Computed values

Within r2SCAN meta-GGA, Sc3IrO6 (R-3) ((0001) plane strained biaxially by -1%) is found to have a strain along the (0001) plane normal of 1.258 %.

Within LAK, HfRuRhIn (P-43m) (remark: doubtful: it includes the strain energy of another functional's geometry) is found to have a ΔE vs. F-43m order of -8.529 meV/atom.

CaMgZnSi2 (I-4m2) was studied in HISS, where its cell volume per atom equals 19.6 Å^3/atom.

Cr2Pt9Cu (I4/mmm) (I4/mmm-ordered, unlike-pair fraction 67%) was studied in r2SCAN meta-GGA, where its near-Fermi-level density of states (DOS, window half-width ≈ 0.4 eV) equals 1.014 states/eV per atom, its spin polarization near EF equals 27.19 % and its largest on-site spin moment equals 3.085 Bohr magnetons.

Within optB88-vdW, YCuSi (P4/nmm) is found to have a near-Fermi-level density of states (DOS, window half-width ≈ 0.2 eV) of 0.355 states/eV per atom.

Within PET-MAD-S 1.6 (machine-learned potential), Fr8HfZrTe8 (Amm2) is found to have a formation energy per atom of -1.18 eV atom⁻¹.

Within MACE-MPA-0 (machine-learned potential), In6O (R-3m) (remark: without LO-TO splitting) is found to have a maximum zone-center phonon frequency (no LO-TO splitting) of 417 1/cm.

Within DD-r2SCANH+SOC, AgNCO (Cmcm) is found to have a calculated VBM–CBM gap of 4.07 eV. In experiments on AgNCO (Cmcm), the optical gap is 4.0 eV (optical).

Within r2SCAN+rVV10, ZrSiO4 (R-3m) is found to have a calculated VBM–CBM gap of 1.91 eV. Measurements on ZrSiO4 (body-centred tetragonal, I41/amd) find a band gap of 6.5 eV (approximate).

Within r2SCAN meta-GGA, ErPdSb (F-43m) is found to have a near-Fermi-level density of states (DOS, window half-width ≈ 0.2 eV) of 2.480 states/eV per atom, a mean magnitude of the group velocity on the Fermi surface of 0.389 10⁵ m/s, a spin polarization near EF of -96.33 % and a largest on-site spin moment of 2.851 Bohr magnetons.

Ag6Si2O7 (P2/c) (-1.5% uniaxial strain along [010]) was studied in GW (G0W0 from PBEsol), where its calculated minimum vertical band gap equals 1.396 eV and its median optical excitation energy equals 6.821 eV.

CoAuCu4Sn6 (P-3m1) (at 10 GPa) was studied in HSE06 hybrid DFT, where its calculated VBM–CBM gap equals 0.00 eV.

MgNbFeAl (F-43m) was studied in r2SCAN meta-GGA (remark: doubtful), where its hole conductivity effective mass (directional harmonic mean) equals 0.819 m_e.

Within MS-B86bl, CsRbCu2F6 (I422) (under 2 GPa) is found to have a cell volume per atom of 16.0 Å^3/atom.

La4SnPbO10 (P2/m) was studied in B3LYP, where its calculated VBM–CBM gap equals 3.10 eV.

Within HSE06 hybrid DFT, Hf3Zr2TiPd6 (Cmm2) is found to have a calculated VBM–CBM gap of 0.00 eV.

Within r2SCAN meta-GGA, SrB2S4 (R-3) (+2% biaxial strain in the (0001) plane) is found to have a hole conductivity effective mass (directional harmonic mean) of 1.776 m_e, an energy difference ΔE with respect to the unstrained lattice of 5.428 meV/atom and a mean in-plane stress σ∥ (positive = tensile) of 1.882 GPa.

Within r2SCAN meta-GGA, Ni7AlGe2 (I4/mmm) ((001) plane strained biaxially by +0.75%) is found to have a unit cell dimension a of 3.715 angstrom, a c lattice constant of 17.85 angstrom, a density of 7.862 g/cm3, a mean distance to the closest neighbouring atom of 2.358 angstrom, a distance from aluminum to the closest atom in its first coordination shell of 2.477 angstrom and a longest Al–neighbour distance in the first coordination sphere of 2.627 angstrom.

Within BEEF-vdW, Y2CoAuO6 (R-3) (remark: doubtful: it includes the strain energy of another functional's geometry) is found to have a formation energy per atom of -1.94 eV atom⁻¹.

Within r2SCAN meta-GGA, Hg2GeTe4 (I-4) ((100) plane strained biaxially by -1%) is found to have a cell volume per atom of 33.3 Å^3/atom.

VReFe4 (F-43m) (+2% biaxial strain in the (001) plane) was studied in DFT (PBEsol), where its net magnetization equals 0.65 μ_B/atom.

PtNi2Te3Se3 (R3) (lattice parameters set to PtPd2Te3Se3 values) was studied in r2SCAN+rVV10, where its near-Fermi-level density of states (DOS, window half-width ≈ 0.2 eV) equals 0.427 states/eV per atom.

Within r2SCAN meta-GGA, RuCo6Ag3 (P3m1) is found to have a unit cell dimension a of 2.657 angstrom, a c lattice constant of 21.49 angstrom, a density of 9.840 g/cm3 and a mean distance to the closest neighbouring atom of 2.503 angstrom.

Sr2CuFeO3Se (P4/nmm) was studied in MACE-MPA-0 (machine-learned potential), where its cell volume per atom equals 16.0 Å^3/atom.